{"compound": "BaFe₂C₂", "space_group": "I4/mmm", "system": "+3% (001) biaxial strain", "method": "MACE-MPA-0 (machine-learned potential)", "remark": "without LO-TO splitting", "highest zone-center phonon [cm-1]": 542}
{"compound": "PdSn", "space_group": "Pnma", "method": "PBEsol", "remark": "without LO-TO splitting", "highest zone-center phonon [cm-1]": 189}
{"compound": "InGa2P2Sb", "space_group": "Imm2", "system": "-1.5% uniaxial strain along [010]", "method": "HSE06", "remark": "without LO-TO splitting", "highest zone-center phonon [cm-1]": 344}
{"compound": "AlInO₂", "space_group": "I4mm", "system": "[110] axis strained uniaxially by +2%", "method": "r2SCAN+D4", "remark": "without LO-TO splitting", "highest zone-center phonon [cm-1]": 631}
{"compound": "Cd₂SeTe", "space_group": "I4̄2d", "method": "r2SCAN", "remark": "without LO-TO splitting", "highest zone-center phonon [cm-1]": 178}
{"compound": "cubic perovskite CaFeO₃", "system": "in the SrFeO₃ lattice", "method": "MACE-MPA-0 (machine-learned potential)", "remark": "without LO-TO splitting", "highest zone-center phonon [cm-1]": 462}
{"compound": "LiPbP", "space_group": "P4/nmm", "method": "PBEsol", "remark": "without LO-TO splitting", "highest zone-center phonon [cm-1]": 337}
{"compound": "MgNbRuIr", "space_group": "F4̄3m", "method": "PET-OMAD-S (machine-learned potential)", "remark": "without LO-TO splitting", "highest zone-center phonon [cm-1]": 331}
{"compound": "Zn2SiO4-III", "space_group": "Pnma", "system": "+1% biaxial strain in the (010) plane", "method": "r2SCAN", "remark": "without LO-TO splitting", "highest zone-center phonon [cm-1]": 1024}
{"compound": "Ba₂ScTaO₆", "space_group": "P4/mmm", "method": "SOGGA", "remark": "without LO-TO splitting", "highest zone-center phonon [cm-1]": 794}
{"compound": "AlB4P5", "space_group": "R3m", "method": "PBEsol", "remark": "without LO-TO splitting", "highest zone-center phonon [cm-1]": 782}
{"compound": "LiInTe₂", "space_group": "P3̄m1", "system": "ε = +1.5% along [112̄0], all other strain components zero", "method": "r2SCAN", "remark": "without LO-TO splitting", "highest zone-center phonon [cm-1]": 232}
{"compound": "Mo₂Ru₃Al", "space_group": "Cmmm", "method": "PBEsol", "remark": "without LO-TO splitting", "highest zone-center phonon [cm-1]": 385}
{"compound": "Ga₂O₃", "space_group": "Pbcn", "experiment": "Ga2O3 (beta (monoclinic), C2/m): highest zone-centre phonon = 766.2 cm⁻¹ (single crystal, Raman spectroscopy)", "method": "HSE06", "remark": "without LO-TO splitting", "highest zone-center phonon [cm-1]": 741}
{"compound": "Lu2Ag2Se3S", "space_group": "Cm", "system": "at 2 GPa", "method": "r2SCAN", "remark": "without LO-TO splitting", "highest zone-center phonon [cm-1]": 297}
{"compound": "SrV₂O₆", "space_group": "C2/m", "system": "at 6 GPa", "method": "r2SCAN", "remark": "without LO-TO splitting", "highest zone-center phonon [cm-1]": 931}
{"compound": "Rh₂NiGe", "space_group": "P4/mmm", "method": "r2SCAN", "remark": "without LO-TO splitting", "highest zone-center phonon [cm-1]": 263}
{"compound": "La₂PdCuGe₂", "space_group": "P6̄m2", "method": "r2SCAN", "remark": "without LO-TO splitting", "highest zone-center phonon [cm-1]": 227}
{"compound": "Cs₂KCo₃Se₆", "space_group": "C2/m", "system": "(100) biaxial strain, ε_∥ = +2.4%, ε_⊥ = 0", "method": "PBEsol", "remark": "without LO-TO splitting", "highest zone-center phonon [cm-1]": 258}
{"compound": "LaCuSn", "space_group": "P63mc", "system": "on the lattice of LaAuSn", "method": "r2SCAN", "remark": "without LO-TO splitting", "highest zone-center phonon [cm-1]": 141}
{"compound": "B₄P₂AsSb", "space_group": "P4̄m2", "method": "GFN1-xTB (tight binding)", "remark": "without LO-TO splitting", "highest zone-center phonon [cm-1]": 750}
{"compound": "AlScO3", "space_group": "P21/m", "method": "PET-OMat-S (machine-learned potential)", "remark": "without LO-TO splitting", "highest zone-center phonon [cm-1]": 821}
{"compound": "Cu₂Au₂SnPbO₄", "space_group": "C2", "method": "r2SCAN", "remark": "without LO-TO splitting", "highest zone-center phonon [cm-1]": 565}
{"compound": "Mg₆La₄CdAg", "space_group": "Fmm2", "method": "PBEsol", "remark": "without LO-TO splitting", "highest zone-center phonon [cm-1]": 251}
{"compound": "W₂V₃", "space_group": "Fmmm", "system": "in the Ta₂V₃ lattice", "method": "MACE-MPA-0 (machine-learned potential)", "remark": "without LO-TO splitting", "highest zone-center phonon [cm-1]": 222}
{"compound": "RbMg₄As₃", "space_group": "P4/mmm", "method": "PET-OMat-S (machine-learned potential)", "remark": "without LO-TO splitting", "highest zone-center phonon [cm-1]": 297}
{"compound": "SrBi2O4", "space_group": "C2/m", "system": "+1.5% biaxial strain in the (100) plane", "method": "PET-OMAD-S+D3(BJ) (machine-learned potential)", "remark": "without LO-TO splitting", "highest zone-center phonon [cm-1]": 653}
{"compound": "Sn₄Si₃C", "space_group": "P3m1", "system": "+0.75% (0001) biaxial strain", "method": "HSE06", "remark": "without LO-TO splitting", "highest zone-center phonon [cm-1]": 555}
{"compound": "wurtz-stannite AgCd₂GaSe₄", "space_group": "Pmn2₁", "method": "MACE-MPA-0 (machine-learned potential)", "remark": "without LO-TO splitting", "highest zone-center phonon [cm-1]": 223}
{"compound": "Cs₂Sr₂PBi", "space_group": "P4mm", "method": "r2SCAN", "remark": "without LO-TO splitting", "highest zone-center phonon [cm-1]": 177}
{"compound": "RuGe2", "space_group": "C2/m", "method": "PET-OMAD-S (machine-learned potential)", "remark": "without LO-TO splitting", "highest zone-center phonon [cm-1]": 331}
{"compound": "MgWO₄", "space_group": "P2₁/c", "experiment": "MgWO4 (P2/c): highest zone-centre phonon = 917 cm⁻¹ (Raman spectroscopy)", "method": "HSE06", "remark": "without LO-TO splitting", "highest zone-center phonon [cm-1]": 1065}